Simulation summary

crystal; symmetry; system; method; remark; result; experiment
In5GaAs6; P-4m2; -; PBE0; -; calculated energy gap 1.14 eV; -
TlScS2; P63/mmc; -1% biaxial strain in the (0001) plane; LDA; -; mean atomic volume 21.2 Å3/atom; -
InCu7O4; P2/m; -; PW91; -; mean atomic volume 14.4 Å3/atom; -
gallium(II) selenide; C2/m; -; rev-vdW-DF2; without LO-TO splitting; maximum zone-center phonon frequency (no LO-TO splitting) 290 cm⁻¹; GaSe (ε, P-6m2): highest zone-centre phonon = 308 cm⁻¹ (298 K, A1' mode, Raman)
ordered NiGe0.25Si0.75; Pm; at 16 GPa; PBE; -; mean atomic volume 11.6 Å3/atom; -
Fe6CdO8; I4/m; -; PBE+U; -; "unit cell dimension a 6.157 Å; lattice parameter c 8.855 Å"; -
CaCoSi2O6; C2/c; spins ferromagnetic; HSEsol; -; highest spin moment of any atom 2.733 μ_B; CaCoSi2O6 (C2/c): ordered moment = 3.3 μB (for Co, neutron powder diffraction)
Ti3Mo3Al4; Amm2; -; PBE; -; E_f -0.24 eV per atom; -
ordered Hg0.75Zn0.25S0.25Se0.75; R3m; -; PET-OMat-S (machine-learned potential); -; "stiffness matrix element C44 14.14 GPa; VRH Poisson's ratio 0.336; aggregate compressional wave velocity VP 3.122 km s⁻¹; polycrystalline transverse sound velocity 1.553 km s⁻¹; θD from the mean sound velocity 171.1 K"; -
strontium hydride fluoride; F-43m; +1.5% biaxial strain in the (001) plane; GW (G0W0 from PBE); -; calculated direct gap Eg,dir 7.589 eV; -
scandium niobate; P-4m2; -; PBEsol; -; wavenumber of the lowest-lying optical phonon at the Brillouin zone centre (negative if imaginary) -139.7 cm⁻¹; -
sulfohalite (Na6S2O8FCl); -; -; PBE+D4; -; mean atomic volume 14.3 Å3/atom; volume = 14.19 Å³/atom (diffraction)
In6PAs2Sb3; P3m1; -; PET-OMat-S (machine-learned potential); -; wavenumber of the lowest-lying optical phonon at the Brillouin zone centre (negative if imaginary) 22.93 cm⁻¹; -
PdPt2Ni3Si6; P4mm; -; PBEsol; -; E_f -0.56 eV per atom; -
yttrium orthoferrite; R-3; -; PBE+U; -; total magnetic moment per atom 0.00 μB per atom; -
AgCuSnBi; Pmm2; -; WC; -; calculated energy gap 0.00 eV; -
Ba3ZrHf2O9; P4/mmm; -; LDA; -; E_f -3.79 eV per atom; -
Sc3Zr2Co; P63/mmc; -; PBE; -; calculated k-mesh bandgap (can be wider than the actual bandgap, values under 0.1 eV given as 0) 0.00 eV; -
ReVS2Se2; P-6m2; -; rev-vdW-DF2; -; "theoretical density 6.741 g/cm3; average nearest-neighbor distance 2.441 Å; unit cell dimension a 3.281 Å; lattice parameter c 12.14 Å; mean bond length between the Re site and its 6 nearest neighbours 2.404 Å"; -
Pb2Sb2Te5; Cm; -; PBEsol; -; mean atomic volume 33.6 Å3/atom; -
YIn2Ga9N12; P1; +3% biaxial strain in the (010) plane, other dimensions held; PBE; -; calculated direct gap Eg,dir 0.834 eV; -
silver metaphosphate; R3m; -; LDA; -; mean atomic volume 12.1 Å3/atom; AgPO3 (P21/c): volume = 13.11 Å³/atom (diffraction)
GeSi2; P-3m1; -; PBE; without LO-TO splitting; maximum zone-center phonon frequency (no LO-TO splitting) 480 cm⁻¹; -
MoPtSe4; P-6m2; -; LDA; -; mean atomic volume 19.7 Å3/atom; -